First-principles data

rhombohedral AlLuSc2O6 (space group R3) by GGA-PBE -> E_form -3.33 eV atom⁻¹
CrB-type CaSi (space group Cmcm) by PBE+D3(BJ) -> E_form -0.59 eV atom⁻¹; vs measured: formation enthalpy = -99.21 kJ/mol, or -0.5141 eV/atom (powder, 298 K, Knudsen effusion mass spectrometry and microbalance)
monoclinic Ge2SiN4 (space group Cc), uniaxial strain ∥ [010]: -3%, transverse dimensions constant by r²SCAN -> lowest optical-branch frequency at the BZ center (negative for an imaginary mode) 170.2 cm⁻¹, average electronic part of the relative permittivity 4.880, n_avg (long-wavelength limit, mean over directions) 2.209
trigonal In4TeSe2S (space group P3m1), P3m1 configuration, 25% heteroatomic pairs by PBE+D4 -> average volume per atom 30.0 Å³ per atom
cubic Sn6SrBa (space group Fm-3m) by r²SCAN -> density ρ 6.583 g/cc, nearest-neighbor distance averaged over all atoms 3.470 angstrom, lattice constant a 9.815 angstrom, average distance from the Sn site to its 12 nearest neighbors 3.470 angstrom
cubic AuRb (space group Pm-3m), under biaxial strain of +2.25% in the (001) plane by PET-OMat-S (machine-learned potential) -> average volume per atom 38.1 Å³ per atom; vs measured: unstrained AuRb (Pm-3m): volume = 34.41 Å³/atom (293 K, diffraction)
monoclinic Zn2CdMgO4 (space group Pm) by PBE0@PBE -> theoretical E_g^dir 3.054 eV
wurtzite InSb (space group P63mc), started as wurtzite by SevenNet-0 (machine-learned potential) -> average volume per atom 36.6 Å³ per atom; vs measured: InSb (F-43m): volume = 33.98 Å³/atom (diffraction)
rhombohedral Li2SbTaO6 (space group R3) by GGA-PBE -> m_e* 0.69 m₀
cubic Li7NaO4 (space group P-43m) by HSE06@PBE -> theoretical electronic band gap 6.05 eV
rhombohedral Ti2ZnNiO6 (space group R3), -1% [1-100] uniaxial strain by WC (remark: doubtful) -> m_e* 2.70 m₀
trigonal GaInN2 (space group P3m1) by GGA-PBEsol -> average volume per atom 13.4 Å³ per atom